Experiment gives Bi2Rb (Fd-3m) a = 9.601 Å (C15 Cu2Mg type). Laves phase Bi2Rb was studied in BEEF-vdW, where its unit-cell parameter a equals 9.809 Å.
α-AgGaO2 in R-3m was studied in revPBE, where its elastic tensor component C33 equals 353 GPa, its elastic tensor component C44 equals 16.8 GPa and its elastic tensor component C66 equals 64.4 GPa.
Measurements on ZnDyCsTe3 (Cmcm) find a band gap of 2.12 eV (approximate value). ZnDyCsTe3 in Cmcm, no. 63 (r2SCAN+rVV10 optimized structure) was studied in LC-ωPBE (remark: 4f levels left out), where its calculated minimum direct band gap equals 6.40 eV.
Within revTPSS, CeN in Fm-3m is found to have a magnetization M of 0.15 μB per atom.
Within HSE06+D3, La5Ge3 in P6_3/mcm, no. 193 is found to have a V/N of 28.8 Å³ per atom.
Within optB86b-vdW, Heusler Ni2MnSn in Fm-3m is found to have a spin magnetic moment μS on the nickel atom of 0.23 μB and a spin magnetic moment μS on the manganese atom of 3.49 μB.
K2Hg(CN)4 (potassium tetracyanomercurate) in Fd-3m, no. 227 was studied in vdW-DF-cx, where its elastic tensor component C33 equals 20.3 GPa, its elastic tensor component C44 equals 2.3 GPa and its elastic tensor component C66 equals 2.3 GPa.
In experiments on YTaO4 (P2/c), the band gap is 5.1 eV (powder, absorption edge and luminescence excitation). Within PBE, M'-YTaO4 in P2/c is found to have a calculated E_gap of 4.09 eV.
VRu2Ge in Fm-3m, no. 225 was studied in revTPSS, where its magnetization M equals 0.25 μB per atom.
Experiment gives HfCo2 (Fd-3m) a volume of 13.68 Å³/atom (diffraction). Within AM05, C15 HfCo2 in Fd-3m is found to have a V/N of 12.9 Å³ per atom.
As measured, AlTi2N (P63/mmc) has a bulk modulus of 169 GPa (MAX phase). AlTi2N MAX phase was studied in BLYP, where its bulk modulus equals 141 GPa.
Experiment gives LaGaO3 (Pnma) a volume of 11.78 Å³/atom (diffraction). Within r2SCAN+D4, orthorhombic lanthanum gallate in Pnma, no. 62 is found to have a V/N of 11.7 Å³ per atom.